[r2SCAN+rVV10] tin monoxide in P4/ncc, #130: volume per atom = 21.0 Å³ per atom; vs measured: SnO (P4/nmm): volume = 18.13 Å³/atom (296 K, diffraction)
[HSE06 hybrid DFT] Ag2CdS3SiTe in Cm, #8: calculated energy gap = 1.51 eV
[r2SCAN meta-GGA] Mg3Rh2Cu2CdSb4 in Pm, (101) surface (remark: on the Sb side of (101), next to Rh): final-state energy for H2 dissociation onto adjacent sites (r2SCAN) = 0.10 eV
[the study of adsorption in HSE06 (starting from r2SCAN's structures)] Ni4B3 in C2/c, (11-1) surface: E_ad of H using HSE06 = -0.40 eV, HSE06 adsorption energy of CO = -1.54 eV, HSE06 adsorption energy of H relative to that of CO = 1.13 eV
[HSE06 hybrid DFT] Cs2GeTe3 in C2/m: calculated energy gap = 1.46 eV
[r2SCAN meta-GGA] Co5SiB2 in I4/mcm: E_form of the lowest-energy stoichiometric antisite pair = 1.75 eV
[r2SCAN+D4] Bi6Se (0001) surface in R-3m, #166: surface energy γ = 0.19 J/m2
[r2SCAN meta-GGA] Sr21B6N20 in P2: bulk modulus B_0 = 62 GPa
[HSE06 hybrid DFT] BaLiS3Sc in Cmcm, #63: calculated direct gap E_g^dir = 2.65 eV
[r2SCAN meta-GGA] BiPO4 in I41/a: calculated energy gap = 4.24 eV; vs measured: BiPO4 (phase not stated): band gap = 3.85 eV
[HSE06 hybrid DFT] BCaO4Sc in Pnma, #62: calculated direct gap E_g^dir = 6.23 eV
[r2SCAN meta-GGA] K2Li4SrGe24P24 in P4/m: magnetization M = 0.00 μB per atom
[r2SCAN meta-GGA] N5Tb4Zr2 in P3m1, #156 (remark: 4f levels left out): calculated energy gap = 0.00 eV
[r2SCAN meta-GGA] Nb6IrSn in Pm-3, element: Ir: surface energy for the energetically favored orientation and termination = 1.52 J/m2, work function Φ for the most stable facet and termination = 4.29 eV, iridium share of the lowest-energy facet viewed down the surface normal = 0.00 %
[HSE06+D3] As2CsGaLiRb in C2/m, #12: calculated direct gap E_g^dir = 1.95 eV, calculated E_g (with SOC) = 1.65 eV, theoretical density = 4.74 g/cm3, formation energy ΔE_cp relative to the most competing phases = 9 meV atom⁻¹
[r2SCAN meta-GGA] Zn2SnSiN4 in Pc: shear modulus G = 92 GPa, Young's modulus (Y) = 236 GPa
[r2SCAN meta-GGA] Ca3Se4Sn in P2/c, #13: formation energy per atom = -1.82 eV/atom
[r2SCAN meta-GGA] As4In2SiZn in I-4, #82, V_Zn^0: ΔM_tot per vacancy = 0.00 Bohr magnetons
[r2SCAN meta-GGA] Au3Pt13Ti4 (0001) surface in P-3m1, #164: surface energy γ = 0.97 J/m2
[r2SCAN meta-GGA] Ba2PdGa in P21/m, (001) surface: surface energy γ = 0.31 J/m2
[r2SCAN+U] Cu3Ni16O19 in R3, #146: bulk modulus B_0 = 207 GPa
[r2SCAN meta-GGA] bismuth tungstate (010) surface in P212121, #19: surface energy γ = 0.45 J/m2
[r2SCAN+U+rVV10] CrF6Si (001) surface in P-1, #2: ionization energy = 6.24 eV
[r2SCAN meta-GGA] Al2B2Fe3 in Cmmm, #65: bulk modulus B_0 = 173 GPa